Formula; Symmetry; Case; expt.; Theory; Remark; Result
AuGaI4; C2/m; at 3 GPa; -; PBE+D3(BJ); -; mean atomic volume 29.9 Å3/atom
TiTaGe4; F222; -; -; DFT (PBE); -; mean atomic volume 16.3 Å3/atom
TiNbSi4; F222; -; -; DFT (PBE); -; calculated E_gap 0.00 eV
Ge3Sn; P3m1; -; -; DFT (PBEsol); -; DOS near EF (about ±0.2 eV) 0.096 states/eV per atom
Ni2CuInBi; P3m1; -; -; DFT (PBEsol); -; "ρ 10.09 g/cm³; average nearest-neighbour interatomic distance 2.531 Å; lattice parameter along the a axis 4.210 Å; lattice parameter c 5.412 Å; mean distance d_avg of the 12 nearest atoms from the Cu site 2.783 Å"
InSb2AlN4; P3m1; -; -; optB88-vdW; -; DOS near EF (about ±0.2 eV) 0.438 states/eV per atom
zinc rhodium oxide; Fd-3m; -; -; revPBE; -; CBM effective mass 0.52 m0
V4AlC3 MAX phase; P63/mmc; -; -; TPSS; doubtful: it includes the strain energy of another functional's geometry; enthalpy of formation -0.61 eV per atom
Zn6S5Se; P3m1; -1.5% biaxial strain in the (0001) plane; -; HSE06@PBE; -; calculated Eg (direct) 2.700 eV
MoAl; Cmmm; -; -; DFT (PBEsol); -; lowest ω_opt(Γ) (< 0 if imaginary) 75.91 cm^-1
Pd; Fm-3m; -; volume 14.75 Å³/atom (diffraction); PET-OMAD-S (machine-learned potential); -; mean atomic volume 14.5 Å3/atom
GeBi2STe3; Imm2; -; -; SevenNet-0 (machine-learned potential); -; mean atomic volume 32.8 Å3/atom